First-principles data

| Crystal | Space group | Case | Theory | Result | measured |
|---|---|---|---|---|---|
| tetragonal ZrHg | #123 | - | r2SCAN+rVV10 | calculated density 11.51 g cm⁻³; energy above the convex hull of competing phases -53 meV per atom; DOS at the Fermi level 0.54 per eV per atom | - |
| tetragonal TaVO$_4$ | #109 | - | r2SCAN+U | site magnetic moment (max.) 1.54 μ_B; volume magnetization μ$_{0M}$ 0.35 T; energy change from FM to the most stable non-FM ordering 6 meV per magnetic atom | - |
| tetragonal AgAlGeSe$_4$ | #82 | - | DD-RSH-CAM with spin-orbit coupling | calculated energy gap 1.8 eV | AgAlGeSe4 (phase not stated): optical gap 2.02 eV (298 K) |
| orthorhombic AlF$_3$ | #63 | Cl$_{\mathrm{i}}$ defect | r2SCAN, against HSE06's band edges | donor depth below E$_c$ 8.09 eV; deepest defect level measured from the nearest band edge 4.21 eV; acceptor level above the VBM 6.05 eV | - |
| cubic NdMg$_2$Ag | #225 | (110) surface, slab: large | RPBE | H adsorption energy (RPBE) -0.71 eV | - |
| BaSrGdBiO6 | P21 | - | r2SCAN+rVV10 | B$_0$ 128 GPa | - |
| wurtzite AlAs | #186 | - | HSE06+D3 | cell volume per atom 22 Å³ per atom | AlAs (F-43m): volume 22.67 Å³/atom (diffraction) |
| Al2TeSe2 | Cc | - | r2SCAN | cell volume per atom 28 Å³ per atom | - |
| tetragonal Ag$_2$BiSbSe$_4$ | #119 | - | r2SCAN+rVV10 | cell volume per atom 24 Å³ per atom | - |
| monoclinic LiBeBO$_3$ | #14 | - | r2SCAN+rVV10 | magnetic moment per atom 0.0 μB/atom | - |
| cubic SiAs$_4$Se$_8$ | #216 | (100) surface | the study of adsorption in HSE06+D4 (starting from r2SCAN+rVV10's structures) | E$_{ads}$(O) from HSE06+D4 1.40 eV; E$_{ads}$(S) from HSE06+D4 0.98 eV; E$_{ads}$(O) − E$_{ads}$(S) (HSE06+D4) 0.424 eV | - |
| triclinic ZrTi$_2$O$_6$ | #1 | V$_{\mathrm{O}}$ (q = 0) defect | r2SCAN | vacancy-induced Δμ$_{tot}$ 1.99 μ_B | - |
| BaCu2O2 | I41/amd | - | r2SCAN+rVV10 | ΔE$_f$ -1.5 eV per atom | - |
| monoclinic NaNbO$_2$F$_2$ | #14 | - | HSE06 | calculated direct band gap 5.19 eV | - |
| Nb2W3Mo2 | R-3m | - | r2SCAN | adsorption energy of H$_2$O calculated with the r²SCAN functional -0.84 eV; adsorption energy of NH$_3$ calculated with the r²SCAN functional -1.13 eV; E$_{ads}$(H$_2$O) − E$_{ads}$(NH$_3$) (r2SCAN) 0.29 eV | - |
| Ba8Cr7SbF40 | P1 | - | r2SCANh | calculated SOC-corrected band gap 4.56 eV; calculated density 4.88 g cm⁻³; energy above the convex hull of competing phases 17 meV per atom | - |